Crystal & Symmetry & System & Functional & Remark & Result & measured \\
\hline
4H-ZnS & - & (10-10) surface, t_film = 10.0 Å & PBEsol+D3 & doubtful: it includes the strain energy of another functional's geometry & surface energy 0.88 J/m² & - \\
MgCoGeO₄ & No. 74 & V_Ge⁰ center, 28-atom supercell & GGA-PBEsol & - & mean outward shift of the defect site's first shell of neighbours 0.277 Å; largest shift of a host atom 0.450 Å & - \\
InBi & No. 129 & (001) surface, t_film = 19.6 Å & GGA-PBEsol & - & work function 4.37 eV & - \\
Zn2SiO4 & Pbam & (010) surface, 14.1 Å film & SevenNet-0 (machine-learned potential) & - & surface energy 0.82 J/m² & - \\
BiSbTe3 & P2/m & sheet, 1 layer & PBE+D3(BJ) & - & calculated band gap 0.85 eV & - \\
Bi4Sb2S9 & - & sheet & GGA-PBEsol & - & ionization potential 5.98 eV & - \\
RuIr & No. 166 & (11-20) surface, t_film = 8.1 Å & GGA-PBE & doubtful: it includes the strain energy of another functional's geometry & surface energy 3.00 J/m² & - \\
NaAlF4 & Cmcm & - & r²SCAN & - & energy of formation -3.64 eV per atom & - \\
rock-salt AgCl & - & (110) surface, t_film = 3.9 Å & HSE06@PBE & - & calculated band gap 3.21 eV & bulk AgCl (Fm-3m): band gap = 3.0 eV \\
Li₂ZrTeO₆ & No. 146 & Ni_Li center (site 2 of 2), substitution level 1/8 & r²SCAN & - & lattice constant a 5.181 Å; lattice constant c 14.03 Å; mean distance from the doped site to its 3 nearest neighbours 2.034 Å; change in volume per atom 1.506 % & - \\
In2GaAlAs4 & Cm & (010) surface, 10.4 Å film & HSE06@PBE & - & calculated band gap 1.40 eV & - \\
HfPtSe4 & C2/m & - & PET-MAD-S 1.6+D3(BJ) (machine-learned potential) & - & lowest optical phonon at the zone centre (negative if imaginary) 31.86 cm⁻¹ & - \\
NaZnSb & No. 129 & Cu_Zn center, substitution level 1/8 & GGA-PBEsol & - & substitution energy 0.16 eV & - \\
antiperovskite Ca₃NSb & - & - & MACE-MPA-0 (machine-learned potential) & - & volume 23.1 Å³ per atom & volume = 22.87 Å³/atom (diffraction) \\
HfMoCN & P3m1 & - & r²SCAN & - & calculated band gap 0.00 eV & - \\
VSe₂ & - & As_Se center in a sheet, 4.17% As substitution & GGA-PBE & - & height between the outermost atoms 3.219 Å; mean distance from the doped site to its 3 nearest neighbours 2.521 Å; change in area per atom -0.515 % & - \\